crystal & symmetry & case & method & result & measured \\
\hline
YCu4O8Cl & I4/mmm & element: Li & r2SCAN & average Li insertion potential 4.88 V; Li intercalation capacity 52 mAh/g & - \\
BaCdO2 & Pnma & - & a Pourbaix diagram (r²SCAN+rVV10, with tabulated energies of ions and oxides) & worst-case fractional loss of atoms except O and H by dissolution or volatilisation at pH 7 for potentials from −0.7 to 0.7 V 100 %; Pilling–Bedworth ratio for the O-containing solids formed at the material's least stable point from −0.7 to 0.7 V at pH 7 0.0; highest energy above the Pourbaix hull at pH 7 for potentials from −0.7 to 0.7 V 0.93 eV atom⁻¹ & - \\
α-As2Te3 & C2/m & - & r²SCAN+D4 & cell volume per atom 29.6 Å3/atom & volume = 28.45 Å³/atom (diffraction) \\
Be2B2O5 & Pna21 & - & r2SCAN & formation energy from the elements -2.75 eV atom⁻¹ & - \\
TbMgAg & P-62m & - & PBE & B0 58 GPa & - \\
Mn4O5 & I4/m & - & r2SCAN & cell volume per atom 12.0 Å3/atom & - \\
Te2S7 & C2 & - & r²SCAN+rVV10 & formation energy from the elements 0.06 eV atom⁻¹ & - \\
OsSbTe & P21/c & - & PBE & density 10.64 g/cm^3; energy relative to competing phases 10 meV per atom; cohesive energy 4.57 eV atom⁻¹ & density = 10.96 g/cm³ (arsenopyrite type, 298 K, X-ray density) \\
CrF2 & P21/c & - & a test of r²SCAN+U's magnetic order (no splitting calculated) & average altermagnetic spin splitting (HSE06) 0.000 eV & - \\
CsAg2F5 & C2/c & - & r²SCAN+rVV10 & net magnetic moment μ 0.00 μB/atom & - \\
ScTi3O6 & I213 & - & r²SCAN+U+rVV10 & maximum magnetic moment on an individual atom 0.73 μB; saturation magnetic polarisation Js 0.31 T; min(E_non-FM) − EFM 7 meV per magnetic atom & - \\
Lu3GaO6 & Cmc21 & - & PBE & cell volume per atom 12.9 Å3/atom & - \\
Sc2Au3Zn & C2/m & non-spin-polarized & r2SCAN & density 11.27 g/cm^3; cohesive energy 4.03 eV atom⁻¹; electronic DOS g(EF) 0.486 per eV per atom & - \\
PbInO2Cl & P4mm & - & r²SCAN+rVV10 & density 6.41 g/cm^3; energy relative to competing phases 85 meV per atom; cohesive energy 4.14 eV atom⁻¹ & - \\
TaB2 & R-3m & - & PBE & density 11.41 g/cm^3; energy relative to competing phases -43 meV per atom; cohesive energy 7.54 eV atom⁻¹; electronic DOS g(EF) 0.10 per eV per atom & TaB2 (P6/mmm): density = 12.58 g/cm³, cohesive energy = 502.9 kcal/mol (derived from the formation enthalpy) \\
Sr2WO4F2 & P-1 & - & r2SCAN & formation energy from the elements -3.31 eV atom⁻¹ & - \\
RbBi3O4Br2 & Amm2 & - & r²SCANh & calculated bandgap 3.37 eV & - \\
Cs4EuSi2Se6 & C2 & - & PBE & net magnetic moment μ 0.54 μB/atom & - \\
Ta2V3Os3 & C2 & non-spin-polarized & r2SCAN & cell volume per atom 14.8 Å3/atom & - \\
NiPtAl3 & P-3m1 & - & r2SCAN & energy relative to competing phases 71 meV per atom; cohesive energy 5.01 eV atom⁻¹; electronic DOS g(EF) 0.35 per eV per atom & - \\
CsNiF6 & R-3 & - & r²SCAN+U & net magnetic moment μ 0.12 μB/atom & - \\
ZnAl2Se4 & Amm2 & - & HSEsol & calculated direct band gap 2.04 eV; density 4.39 g/cm^3; energy relative to competing phases 47 meV per atom & ZnAl2Se4 (I-4): band gap = 3.52 eV (at 13 K, by optical spectroscopy, on a single crystal); ZnAl2Se4 (chalcopyrite type, I-4): density = 4.37 g/cm³ \\
CsMgBr3 & Pm-3m & - & r²SCAN+rVV10 & formation energy from the elements -1.88 eV atom⁻¹ & - \\
YNi2Al3 & P6/mmm & - & r2SCAN & B0 123 GPa & - \\
P2NBr7 & C2 & - & HSE06 & calculated direct band gap 2.45 eV & - \\
Li2SrGeS4 & I-42m & - & r2SCAN & cell volume per atom 21.1 Å3/atom & volume = 20.73 Å³/atom (293 K, diffraction) \\
Tl2PdI4Br2 & Pc & gap: HSE06, wavelength: 589, thickness: 500 & r²SCAN+rVV10 with independent particles and HSE06's gap, at long wavelengths & index of refraction n(λ → ∞) at the independent-particle level 3.26; IPA birefringence Δn(0) in the static limit 0.214 & - \\
K2CuMnCl6 & Cmc21 & - & r²SCAN+U+rVV10 & net magnetic moment μ 0.40 μB/atom & - \\
Cs4InSbCl12 & P4/mmm & - & r²SCAN+rVV10 & formation energy from the elements -1.79 eV atom⁻¹ & - \\
RbNa2CoO2 & I4/mmm & - & r2SCAN & density 3.63 g/cm^3; energy relative to competing phases 2 meV per atom; cohesive energy 3.45 eV atom⁻¹ & - \\
MnTe & P4/nmm & - & r2SCAN & density 4.93 g/cm^3; energy relative to competing phases -171 meV per atom; cohesive energy 3.36 eV atom⁻¹ & MnTe (P63/mmc): cohesive energy = 585 kJ/mol (heats of formation); MnTe (hexagonal, P63/mmc): density = 6 g/cm³ (298 K) \\
MgH2 & Pa-3 & - & r2SCAN & net magnetic moment μ 0.00 μB/atom & - \\